Calculated properties

* Ta3Ru4Cu (space group Pmmm), (011) surface: r2SCAN work function 4.00 eV
* CdBeS₂ (space group No. 122): r2SCAN hydrostatic charge constant (dh) 0.0 pC/N, largest shear piezoelectric strain constant 3.83 pC/N, k²_max (thickness-shear mode) 0.8 %
* LaTe3 (space group Cmcm): r2SCAN, from the optical spectrum Drude plasma energy ħω_p 5.73 eV
* tetragonal SrTiO₃, temperature: 300: r2SCAN+U phonon thermal conductivity in the c direction at 300 K from the BTE with r2SCAN+U force constants 6.11 W/mK [experiment: SrTiO3 (Pm-3m): thermal conductivity 12 W/(m K) (300 K, lattice part)]
* NiPtSi₂ (space group No. 11): r2SCAN, intrinsic part, bands filled at 300 K collinear spin Hall conductivity from r2SCAN with spins parallel to the spin current 96 ħ/e S/cm, spin-Hall conductivity (SHC) at the r²SCAN level 118 ħ/e S/cm
* TaVC₂ (space group No. 166): PBEsol average volume per atom 9.9 A^3/atom
* Cu2HgGeTe2Se2 (space group C2): r2SCAN density ρ 6.53 g cm⁻³, decomposition energy ΔEd (compound minus competing phases) 22 meV atom⁻¹, E_coh 2.93 eV/atom
* ilmenite-type MgSnO₃ (space group No. 148): PBE0 formation energy -2.14 eV/atom
* Ta3GaC (space group Pm-3m): r2SCAN largest site-resolved magnetic moment 0.16 μB, magnetic polarization J 0.20 T, abs((N_↑ − N_↓)/(N_↑ + N_↓)) at EF 4 %, E(lowest non-FM order) − E(FM) 10 meV per magnetic atom
* Cd₂AsBr (space group No. 122): HSE06 calculated energy band gap 1.38 eV
* CuCdGaS3 (space group C2221): HSE06 calculated lowest direct bandgap 1.89 eV, density ρ 4.51 g cm⁻³, decomposition energy ΔEd (compound minus competing phases) 21 meV atom⁻¹
* Ca₄Ti₃SnSi₄O₂₀ (space group No. 2): r2SCAN density ρ 3.79 g cm⁻³, decomposition energy ΔEd (compound minus competing phases) 1 meV atom⁻¹, E_coh 6.34 eV/atom
* defect chalcopyrite CoGa₂S₄, temperature: 300: HSE06 (remark: without scattering by spins) lattice thermal conductivity along the most conductive direction at 300 K from the Boltzmann transport equation with HSE06 21.24 W/mK, directionally averaged lattice thermal conductivity κL of the isotopically pure crystal at 300 K from the HSE06 phonon BTE 17.85 W/mK, κL along a at 300 K (HSE06, BTE) 15.71 W/mK, b-axis lattice thermal conductivity at 300 K (HSE06, phonon BTE) 15.71 W/mK, κL,c (300 K, BTE, HSE06) 21.24 W/mK
* Hf(CN₂)₂ (space group No. 60): r2SCAN bulk modulus 57 GPa
* AlGeTe₃ (space group No. 162): HSE06 calculated lowest direct bandgap 1.78 eV
* Mg2ZnS3 (space group Cc): Boltzmann equation in the hybrid HSE06 κph anisotropy ratio (max/min, 300 K, HSE06-BTE) 1.21, phonon thermal conductivity κph at 300 K in the direction of poorest heat conduction, calculated with HSE06 11.6 W/mK, HSE06-BTE average phonon linewidth normalized by frequency at 300 K 0.86 %, HSE06-BTE ⟨κl⟩ at 300 K 12.80 W/mK
* HfSiO4 (space group Cmmm): HSE06 calculated energy band gap 3.52 eV [experiment: HfSiO4 (amorphous): band gap 6.0 eV]
* Sr₅Ta₂O₁₀ (space group No. 36): r2SCANh average volume per atom 15.4 A^3/atom
* ThMg (space group Pm-3m): r2SCAN, from the optical spectrum Drude plasma energy ħω_p 3.76 eV
* La2Pd6Zn (space group P-3m1): r2SCAN average volume per atom 18.9 A^3/atom
* SrNb2O4 (space group Pbcm): an optimally tuned hybrid (PBE-based, with a spin-orbit correction) excess of the minimum direct energy gap over Eg as predicted by the optimally tuned hybrid 0.32 eV
* CuV₂O₆ (space group No. 2): r2SCANh (remark: the magnetic order is undecided) largest site-resolved magnetic moment 0.72 μB, magnetic polarization J 0.11 T, E(lowest non-FM order) − E(FM) 0.0 meV per magnetic atom [experiment: ordered moment 0.72 μB (triclinic, for Cu, 0 K, powder neutron diffraction with NMR extrapolation)]
* MgNb2O6 (space group Pbcn): strained cells' stresses (r2SCAN) longitudinal elastic constant cl (input to AMSET) 251 GPa
* SrAg₂Si₂ (space group No. 139): r2SCAN room-temperature resistivity 10.2 μΩ-cm
* orthorhombic Ba2SiO4 (space group Pnma): r2SCAN, quasi-harmonic to first order αV/3 at 300 K (r2SCAN) 14.5 ppm/°C, mean αL (r²SCAN, 300–1000 K) 15.5 ppm/°C, average Grüneisen parameter at 300 K (r2SCAN) 1.69, isochoric temperature derivative of pressure at 300 K from r2SCAN 3.34 MPa/K
* La2ThS5 (space group Pnma): HSE06 calculated energy band gap 2.26 eV
* Au₂Al₂Sn (space group No. 194): r2SCAN bulk modulus 104 GPa
* Zn₃CrO₆ (space group No. 2): a photodiode's simulation (drift-diffusion, with HSE06's gap and AMSET on r2SCAN's bands) photodiode f_3dB 0.15 GHz, η × f_3dB 0.15 GHz, saturation photocurrent per unit area 9.4 A/cm², photodiode quantum efficiency (QE) at 355 nm 100 %
* chalcopyrite CuGaTe₂ (space group No. 122), temperature: 300: Boltzmann equation in the hybrid HSE06+D3 HSE06-BTE ⟨κl⟩ at 300 K 13.94 W/mK, lowest directional lattice thermal conductivity at 300 K from the Boltzmann transport equation with HSE06 13.63 W/mK, κph anisotropy ratio (max/min, 300 K, HSE06-BTE) 1.07, HSE06-BTE average phonon linewidth normalized by frequency at 300 K 1.03 %, ratio of coherences' conductivity κC to total lattice thermal conductivity at 300 K (Boltzmann equation, HSE06) 1.01 % [experiment: thermal conductivity 0.064 W/(cm K) (chalcopyrite)]
* AgAl₃ (space group No. 59): G0W0@r2SCAN G0W0 electron lifetime at 2 eV 13.8 fs, electron IMFP at 2 eV (G0W0) 17.6 nm, electron IMFP at 5 eV (G0W0) 3.6 nm, inelastic lifetime τ of 2 eV holes in the G0W0 approximation 11.9 fs, G0W0 hole inelastic mean free path at 2 eV 13.0 nm
* ZrRh₂Au (space group No. 123): r2SCAN formation energy -0.72 eV/atom
* ordered TiSb₀.₅P₀.₅ (space group No. 194): r2SCAN width of the spectral range with hyperbolic behavior 0.00 eV, C* value in CIELAB colour space 7, CIELAB L* 72, colour coordinate a* 4, colour coordinate b* -6, smallest principal plasma frequency ħω_p 2.31 eV